First-principles data

[r2SCAN+rVV10] C3Lu2Y2 in Cmmm, #65 (remark: the magnetic order is undecided): largest atomic moment = 0.05 μB, magnetisation = 0.08 T, size of the spin polarisation at Fermi level = 46 %
[r2SCAN] Ca3NSb in P63/mmc, #194: volume = 23.1 Å³/atom; vs experimental value: Ca3NSb (Pm-3m): volume = 22.87 Å³/atom (diffraction)
[HSE06] Ca8Sn2Te9 in R-3m, #166: theoretical band gap = 0.00 eV
[r2SCAN] HfTiSi4 in Amm2: theoretical band gap = 0.00 eV
[r2SCAN] Ca8Gd15MnO32 in C2/m, #12: density = 5.95 g/cm³, energy above competing phases = 93 meV/atom, cohesive energy = 6.47 eV/atom
[r2SCAN] GaIn5Rh3Te in Fmm2, #42, (311) face: surface energy = 0.96 J/m2
[r2SCAN+rVV10] Ga3KPt4 in P4/mmm, #123: volume = 18.0 Å³/atom
[r2SCAN] CrCu3S4 in P-43m, #215: largest atomic moment = 1.35 μB, magnetisation = 0.07 T, size of the spin polarisation at Fermi level = 100 %, lead of parallel spins over the best other order = 29 meV per magnetic atom
[r2SCAN] Zr3GaBiN2 in P21/m: density = 8.23 g/cm³, energy above competing phases = 147 meV/atom, cohesive energy = 5.72 eV/atom, states at Fermi level = 0.36 per eV per atom
[r2SCAN] AlInP2 in Pna21, #33: net moment = 0.00 μB/atom
[r2SCAN] O28Si8TcY7 in P1, #1, (1-10) face: surface energy = 1.12 J/m2
[r2SCAN] La3Tl in Pm-3m (remark: the magnetic order is undecided): net moment = 0.27 μB/atom
[r2SCAN] Al2O6Te in P42/mnm, #136, neutral V_O: change of the net moment by a vacancy = 0.00 μB
[r2SCAN] Ni7Pt4 in P-1, #2: bulk modulus = 213 GPa
[r2SCAN] C7Hf2Ta6 in P4332, #212, dilute Cu dopant: heat of solution of Cu = 2.98 eV, heat of solution of Cu at saturation = 2.98 eV, change of volume by one atom of Cu = 8.5 Å³, excess of the heat at saturation over that from the element = 0.00 eV
[r2SCAN] GeO4PdRb2 in P21, #4: volume = 17.8 Å³/atom